{"compound": "trigonal HfPt2S2Se4", "space_group": "P3m1", "system": "under biaxial strain of -2.4% in the (0001) plane, other dimensions fixed", "method": "rev-vdW-DF2", "DOS within ~0.2 eV of EF [states/eV per atom]": 0.090, "E_strain [meV/atom]": 15.69, "average of the two in-plane principal stresses (tension taken as positive) [GPa]": -4.936}
{"compound": "V2MoO6", "space_group": "P-31m", "method": "DFT-r2SCAN", "enthalpy of formation [eV per atom]": -2.5}
{"compound": "monoclinic TeO2", "space_group": "C2/c", "measured": "TeO2 (P41212): volume 14.70 Å³/atom (diffraction)", "method": "rev-vdW-DF2", "volume per atom [A^3/atom]": 16}
{"compound": "orthorhombic Ti5W3CN3", "space_group": "Imm2", "method": "DFT-PBEsol", "DOS within ~0.4 eV of EF [states/eV per atom]": 0.608}
{"compound": "monoclinic In2ScB2N5", "space_group": "Cm", "method": "DFT-r2SCAN", "crystallographic density Dx [g/cm³]": 5.669, "mean nearest-neighbour distance [angstrom]": 1.787, "lattice parameter a [angstrom]": 9.855, "b [angstrom]": 3.091, "lattice parameter c [angstrom]": 7.746, "lattice angle β of the conventional cell [degrees]": 114.6}
{"compound": "Au3InSb2", "space_group": "Cmcm", "method": "DFT-PBEsol", "enthalpy of formation [eV per atom]": -0.1}
{"compound": "YIrAgAl5", "space_group": "C2/m", "system": "-2% uniaxial strain along [010]", "method": "r²SCAN+D3(BJ)", "volume per atom [A^3/atom]": 18}
{"compound": "monoclinic Pt3TeSe3S2", "space_group": "Cm", "system": "under biaxial strain of -4.5% in the (010) plane", "method": "optB86b-vdW", "DOS within ~0.2 eV of EF [states/eV per atom]": 0.247}